Calculated properties

According to PET-OMAD-S (machine-learned potential), CuAu-I ordered In₀.₅Ga₀.₅As [#115] has a C44 of 37.71 GPa, a Poisson's ratio (Voigt–Reuss–Hill average) of 0.286, a calculated Vickers hardness (empirical relation) of 4.354 GPa, a longitudinal sound velocity v_l (polycrystalline) of 4.196 km/s, a transverse wave speed c_T in a polycrystalline solid of 2.298 km/s and an elastic Debye temperature θ_D of 259.4 K. At the PET-OMat-S (machine-learned potential) level, Ti2AlCu [P4mm] shows a C44 of 93.51 GPa, a Poisson's ratio (Voigt–Reuss–Hill average) of 0.294, a longitudinal sound velocity v_l (polycrystalline) of 6.117 km/s, a transverse wave speed c_T in a polycrystalline solid of 3.304 km/s and an elastic Debye temperature θ_D of 441.8 K. According to SevenNet-l3i5 (machine-learned potential), Co₂IrTa [#123] has a C44 of 89.12 GPa, a Poisson's ratio (Voigt–Reuss–Hill average) of 0.368, a longitudinal sound velocity v_l (polycrystalline) of 4.641 km/s, a transverse wave speed c_T in a polycrystalline solid of 2.118 km/s and an elastic Debye temperature θ_D of 300.3 K. According to RPBE, fluorite-type Ga₂Pt [#225] has a C44 of 26.90 GPa, a Poisson's ratio (Voigt–Reuss–Hill average) of 0.398, a longitudinal sound velocity v_l (polycrystalline) of 3.581 km/s, a transverse wave speed c_T in a polycrystalline solid of 1.476 km/s and an elastic Debye temperature θ_D of 187.8 K. At the PET-OMAD-S (machine-learned potential) level, Co₂RhTa [#123] shows a C44 of 182.7 GPa, a Poisson's ratio (Voigt–Reuss–Hill average) of 0.257, a longitudinal sound velocity v_l (polycrystalline) of 5.691 km/s, a transverse wave speed c_T in a polycrystalline solid of 3.253 km/s and an elastic Debye temperature θ_D of 463.8 K. At the PET-OMAD-S (machine-learned potential) level, LuBSe₃ [#167] shows a C44 of 23.76 GPa, a Poisson's ratio (Voigt–Reuss–Hill average) of 0.330, a longitudinal sound velocity v_l (polycrystalline) of 3.809 km/s, a transverse wave speed c_T in a polycrystalline solid of 1.918 km/s and an elastic Debye temperature θ_D of 222.9 K. According to PET-OMAD-S (machine-learned potential), Zn₂HgSSe₂ [#119] has a C44 of 32.51 GPa, a Poisson's ratio (Voigt–Reuss–Hill average) of 0.333, a longitudinal sound velocity v_l (polycrystalline) of 3.879 km/s, a transverse wave speed c_T in a polycrystalline solid of 1.943 km/s and an elastic Debye temperature θ_D of 227.6 K. At the PET-MAD-S 1.6 (machine-learned potential) level, NbW3 [P4/mmm] shows a C44 of 101.3 GPa, a Poisson's ratio (Voigt–Reuss–Hill average) of 0.281, a longitudinal sound velocity v_l (polycrystalline) of 4.555 km/s, a transverse wave speed c_T in a polycrystalline solid of 2.512 km/s and an elastic Debye temperature θ_D of 327.8 K. According to PET-OMAD-S (machine-learned potential), dichromium boride [#140] has a C44 of 194.4 GPa, a Poisson's ratio (Voigt–Reuss–Hill average) of 0.236, a longitudinal sound velocity v_l (polycrystalline) of 8.428 km/s, a transverse wave speed c_T in a polycrystalline solid of 4.956 km/s and an elastic Debye temperature θ_D of 782.6 K. When Cr2B (Cr2B intermetallic, Fddd) is measured, the Debye temperature is 804 K (calorimetric, heat capacity). At the PET-OMAD-S (machine-learned potential) level, CdMgS2 [R3m] shows a C44 of 14.79 GPa, a Poisson's ratio (Voigt–Reuss–Hill average) of 0.367, a longitudinal sound velocity v_l (polycrystalline) of 4.774 km/s, a transverse wave speed c_T in a polycrystalline solid of 2.189 km/s and an elastic Debye temperature θ_D of 255.9 K. At the PET-OMAD-S (machine-learned potential) level, GeSi₂ [#156] shows a C44 of 42.45 GPa, a Poisson's ratio (Voigt–Reuss–Hill average) of 0.253, a calculated Vickers hardness (empirical relation) of 7.172 GPa, a longitudinal sound velocity v_l (polycrystalline) of 6.477 km/s, a transverse wave speed c_T in a polycrystalline solid of 3.723 km/s and an elastic Debye temperature θ_D of 447.6 K. According to DFT-LDA, B2 RuAl [Pm-3m] (at 12 GPa) has a C44 of 163.4 GPa, a Poisson's ratio (Voigt–Reuss–Hill average) of 0.291, a longitudinal sound velocity v_l (polycrystalline) of 7.404 km/s, a transverse wave speed c_T in a polycrystalline solid of 4.017 km/s and an elastic Debye temperature θ_D of 576.7 K. As measured, RuAl (Pm-3m) at ambient pressure has a Poisson's ratio of 0.28 (polycrystal, experimental column of Table 8). According to DFT-LDA, CsCl-type InLa has a C44 of 41.44 GPa and a Poisson's ratio (Voigt–Reuss–Hill average) of 0.338. According to MACE-MPA-0 (machine-learned potential), ZrSiC₂ [#156] has a C44 of 12.97 GPa, a Poisson's ratio (Voigt–Reuss–Hill average) of 0.409, a longitudinal sound velocity v_l (polycrystalline) of 6.432 km/s, a transverse wave speed c_T in a polycrystalline solid of 2.529 km/s and an elastic Debye temperature θ_D of 358.9 K. According to PET-OMat-S (machine-learned potential), CdBeSSe [P3m1] has a C44 of 22.58 GPa, a Poisson's ratio (Voigt–Reuss–Hill average) of 0.304, a longitudinal sound velocity v_l (polycrystalline) of 4.595 km/s, a transverse wave speed c_T in a polycrystalline solid of 2.440 km/s and an elastic Debye temperature θ_D of 291.8 K. According to PET-MAD-S 1.6 (machine-learned potential), Ga₂Al₂Sr [#164] has a C44 of 29.31 GPa, a Poisson's ratio (Voigt–Reuss–Hill average) of 0.315, a longitudinal sound velocity v_l (polycrystalline) of 4.244 km/s, a transverse wave speed c_T in a polycrystalline solid of 2.205 km/s and an elastic Debye temperature θ_D of 254.9 K.